First-principles data

With r2SCAN+D3(BJ), we obtain for tetragonal ScTaO4 (scandium orthotantalate) (space group P-4m2) a formation energy of -3.38 eV/atom. Calculations on cubic perovskite lead metastannate with GW (G0W0 from PBE) yield a calculated band gap of 2.67 eV. Experiment gives PbSnO3 (Fd-3m) a band gap of 2.8 eV (powder, UV-vis diffuse reflectance). With DFT-LDA, we obtain for MnFePtNi (space group Pmmm) a formation energy of -0.09 eV/atom. With GGA-PBEsol, we obtain for TiVC2 (space group R-3m) (+3.38% shear strain between [1-100] and [0001]) a density of states within about 0.2 eV of the Fermi level of 0.421 states/eV per atom and a mean Fermi velocity of 4.022 10⁵ m/s.